| Formula | Symmetry | Case | Theory | Remark | Result | measured |
|---|---|---|---|---|---|---|
| CoIrMnGe | F-43m, cubic | - | PBEsol+SOC | - | density of states N(E) averaged over approximately EF ± 0.2 eV 0.291 states/eV per atom; maximum local spin moment 3.284 Bohr magnetons; largest orbital moment magnitude on any atom 0.058 Bohr magnetons | - |
| Mo2PtSe2Te4 | P-6m2, hexagonal | -1% biaxial strain in the (0001) plane | MS-PBEl | - | density of states N(E) averaged over approximately EF ± 0.2 eV 0.357 states/eV per atom | - |
| Ga5NiLu | P4/mmm, tetragonal | - | optB86b-vdW | - | density of states N(E) averaged over approximately EF ± 0.2 eV 0.380 states/eV per atom | - |
| GaNiAgSc | F-43m, cubic | - | revTPSS | - | density of states N(E) averaged over approximately EF ± 0.2 eV 0.581 states/eV per atom; ⟨vF⟩ 4.450 10⁵ m/s | - |
| Zn2Au2La | I4/mmm, tetragonal | - | r2SCAN | - | density of states N(E) averaged over approximately EF ± 0.2 eV 0.553 states/eV per atom | - |
| TaPCl | Cm | +2% biaxial strain in the (001) plane | r2SCAN | - | density of states N(E) averaged over approximately EF ± 0.2 eV 0.239 states/eV per atom | - |
| GaCr3N | Cmcm, orthorhombic | - | PBEsol | doubtful | density of states N(E) averaged over approximately EF ± 0.2 eV 0.990 states/eV per atom; near-EF spin polarization -9.79 %; VRH shear modulus G 95.85 GPa; Hill Young's modulus EH 239.7 GPa; maximum local spin moment 0.773 Bohr magnetons; Voigt-Reuss-Hill Poisson ratio ν_VRH 0.250 | - |
| Ga2In2SbTe3 | Imm2, orthorhombic | on the lattice of Al2In2SbTe3 | PBEsol | - | density of states N(E) averaged over approximately EF ± 0.2 eV 0.342 states/eV per atom | - |
| TaTi2 | Fd-3m | - | MS-B86bl | - | density of states N(E) averaged over approximately EF ± 0.2 eV 1.500 states/eV per atom; near-EF spin polarization -4.93 %; maximum local spin moment 0.707 Bohr magnetons | - |
| Ni3Te4 | R-3m, rhombohedral | at 10 GPa | r2SCAN | - | density of states N(E) averaged over approximately EF ± 0.2 eV 0.628 states/eV per atom | - |
| GaCo4Mg3 | P4/mmm, tetragonal | on the lattice of Mg3Rh4Ga | PBEsol | - | density of states N(E) averaged over approximately EF ± 0.2 eV 1.411 states/eV per atom; near-EF spin polarization -59.85 %; VRH shear modulus G 43.83 GPa; Hill Young's modulus EH 108.7 GPa; C11 102.7 GPa; C12 61.82 GPa | - |
| MgCu2-type Ni2Sc | - | - | LDA | - | density of states N(E) averaged over approximately EF ± 0.2 eV 0.668 states/eV per atom | - |
| ordered In0.75Al0.25P | R-3m, rhombohedral | +1.5% uniaxial strain along [0001] | HSE06 | doubtful | density of states N(E) averaged over approximately EF ± 0.2 eV 0.322 states/eV per atom | - |
| PdMn6Fe | Pmm2, orthorhombic | - | r2SCAN | doubtful | density of states N(E) averaged over approximately EF ± 0.2 eV 1.073 states/eV per atom; near-EF spin polarization -34.23 %; maximum local spin moment 2.710 Bohr magnetons | - |
| Nb7Mo3 | C2/m, monoclinic | on the lattice of Ta3Nb7 | HSE06 | - | density of states N(E) averaged over approximately EF ± 0.2 eV 0.882 states/eV per atom | - |
| CuCo2Sn2 | Pmma | +0.8% biaxial strain in the (100) plane | r2SCAN | - | density of states N(E) averaged over approximately EF ± 0.2 eV 0.523 states/eV per atom; near-EF spin polarization -16.33 %; maximum local spin moment 0.925 Bohr magnetons | - |
| Al3CuCo4 | R-3m, rhombohedral | - | PBEsol | - | density of states N(E) averaged over approximately EF ± 0.2 eV 0.698 states/eV per atom | - |
| AlAgY | P-6m2, hexagonal | - | LDA | - | density of states N(E) averaged over approximately EF ± 0.2 eV 0.547 states/eV per atom | - |
| ordered AsGaS1.5Te1.5 | R3m, rhombohedral | +1% biaxial strain in the (0001) plane | r²SCAN+rVV10 | doubtful: the average over energy may be far from the value at the Fermi level itself, and can even change the other way | density of states N(E) averaged over approximately EF ± 0.2 eV 0.105 states/eV per atom | - |
| Co7Sn | Fm-3m | on the lattice of Pd7Sn | SCAN | - | density of states N(E) averaged over approximately EF ± 0.2 eV 1.386 states/eV per atom; near-EF spin polarization -69.73 %; maximum local spin moment 1.847 Bohr magnetons | - |
| IrY3O | R-3c, rhombohedral | - | r2SCAN | - | density of states N(E) averaged over approximately EF ± 0.2 eV 0.801 states/eV per atom | - |
| Pd8TaZr | Cmmm, orthorhombic | - | r2SCAN | - | density of states N(E) averaged over approximately EF ± 0.2 eV 0.953 states/eV per atom | - |
| Zr6SiAs2 | P-62m, hexagonal | - | AM05 | - | density of states N(E) averaged over approximately EF ± 0.2 eV 0.364 states/eV per atom | - |
| Ti3Nb2ZrGe2Si | Amm2, orthorhombic | +2.4% biaxial strain in the (010) plane, other dimensions held | vdW-DF-cx | - | density of states N(E) averaged over approximately EF ± 0.2 eV 0.363 states/eV per atom | - |
| Zr5TaSi4 | P4/m | +2.4% biaxial strain in the (001) plane, other dimensions held | BEEF-vdW | - | density of states N(E) averaged over approximately EF ± 0.2 eV 0.678 states/eV per atom | - |
| Sn2Te3 | R-3m, rhombohedral | +1.2% biaxial strain in the (0001) plane | LDA | - | density of states N(E) averaged over approximately EF ± 0.2 eV 0.509 states/eV per atom; half-trace of the in-plane stress tensor (compression negative) 0.356 GPa | - |
| Mo3Ag | Pm-3n | - | HSE06 | - | density of states N(E) averaged over approximately EF ± 0.2 eV 0.574 states/eV per atom | - |
| CuAgNi2Al2 | Amm2 | - | r2SCAN | - | density of states N(E) averaged over approximately EF ± 0.2 eV 0.438 states/eV per atom | - |
| Co2Ag2In3Sb3 | P3m1, trigonal | at 4 GPa | PBEsol | - | density of states N(E) averaged over approximately EF ± 0.2 eV 0.505 states/eV per atom | - |
| Co2AlTi | P4/mmm, tetragonal | - | LDA | - | density of states N(E) averaged over approximately EF ± 0.2 eV 0.824 states/eV per atom; ⟨vF⟩ 2.503 10⁵ m/s; near-EF spin polarization 3.25 %; maximum local spin moment 0.245 Bohr magnetons | Co2AlTi (Fm-3m): ordered moment 0.35 μB (for Co) |
| NiNbSi | Imma, orthorhombic | - | r2SCAN | - | density of states N(E) averaged over approximately EF ± 0.2 eV 0.640 states/eV per atom | - |
| Cu3Se2 | R32 | at 8 GPa | HSE06 | - | density of states N(E) averaged over approximately EF ± 0.2 eV 0.474 states/eV per atom | - |